DFT results

| formula | symmetry | case | method | remark | atomic volume [Å^3/atom] | measured |
|---|---|---|---|---|---|---|
| MnAu₂In | Pmmm | - | r2SCAN | - | 18.2 | - |
| BaZrO3 | I4/mcm | - | PBEsol | - | 14.6 | BaZrO3 (Pm-3m): volume = 14.73 Å³/atom (diffraction) |
| PbMn₂STe₂ | Imm2 | - | PET-OMat-S (machine-learned potential) | not the ground state | 32.6 | - |
| BaPbTa2O6 | P4/mmm | +1% biaxial strain in the (001) plane | MACE-MPA-0 (machine-learned potential) | - | 14.1 | - |
| ordered Cd₀.₂Hg₀.₈S | I-4 | - | vdW-DF2 | - | 29.4 | - |
| CaCdO₂ | P4/mmm | - | vdW-DF2 | - | 14.6 | - |
| TiCo₂As₂ | P-3m1 | under uniaxial strain of +1% in the [1-100] direction | r2SCAN | - | 14.5 | - |
| CsGaTe₂ | Ama2 | - | HSE06 | - | 48.3 | CsGaTe2 (C2/c): volume = 38.40 Å³/atom (diffraction) |
| LuSeH | P-6m2 | - | SCAN | - | 15.3 | - |
| Hf₂Ti₄NiSb | Pm | biaxially strained by +1.6% in the (100) plane | r2SCAN | - | 18.0 | - |
| NaGaCr2O8 | C2/m | +3.6% biaxial strain in the (100) plane | PET-MAD-S 1.6+D3(BJ) (machine-learned potential) | - | 13.4 | - |
| Ti3Si5C8 | P3m1 | +1% biaxial strain in the (11-20) plane | HSE06 | - | 11.4 | - |
| PtPdCo6Si4 | Pm | - | PBEsol | - | 11.3 | - |
| Hf₃S₂Te₄ | P3m1 | - | rev-vdW-DF2 | - | 27.2 | - |
| CdIrNiGa | F-43m | - | HSE06 | - | 14.6 | - |
| elemental bromine | C2/m | - | r2SCAN+D3(BJ) | - | 33.8 | Br (Cmce): volume = 31.89 Å³/atom (5 K, diffraction) |
| TiPd₂ | I4/mmm | under uniaxial strain of +1.5% in the [100] direction | MACE-MPA-0 (machine-learned potential) | - | 15.6 | - |
| ZrTiO4 | P21 | - | PBEsol | - | 10.2 | - |
| Ag₂CuAu₉ | C2/m | biaxially strained by +1.5% in the (100) plane | PBEsol | - | 16.7 | - |
| TaNi₂B₄ | Immm | - | r2SCAN+rVV10 | - | 8.5 | - |
| Sr₂SnIrO₆ | C2/m | - | MACE-MPA-0 (machine-learned potential) | - | 13.3 | - |
| TaMoB | Cmcm | - | PBEsol | - | 12.6 | - |
| HfTi3CN2 | P1 | - | HSE06 | - | 11.5 | - |
| C₂₀H₁₀N₂ | P-1 | at a pressure of 6 GPa | PBEsol+D3 | - | 7.8 | C20H10N2 (P-1) at ambient pressure: volume = 10.24 Å³/atom (100 K, diffraction) |
| BaSrTi2O6 | Cm | - | MACE-MPA-0 (machine-learned potential) | - | 12.9 | - |
| WNiAl | Cmmm | - | SG4 | - | 13.4 | - |
| W₂Ru₅Ir | Amm2 | - | vdW-DF3-opt2 | - | 14.1 | - |
| C₇H₆N₄S | P-1 | at a pressure of 1.5 GPa | LDA | - | 9.1 | C7H6N4S (P-1) at ambient pressure: volume = 11.13 Å³/atom (100 K, diffraction) |
| scheelite-type barium tungsten oxide | I4₁/a | - | PBEsol | - | 16.6 | - |
| InZr₃C₂ | P6₃/mmc | - | PBEsol | - | 16.1 | - |
| CrPd₆In | P4/mmm | under uniaxial strain of +0.5% in the [100] direction | CHGNet 0.3.0 (machine-learned potential) | - | 15.7 | - |
| Y₃GeC | Pm-3m | - | rSCAN | - | 22.2 | - |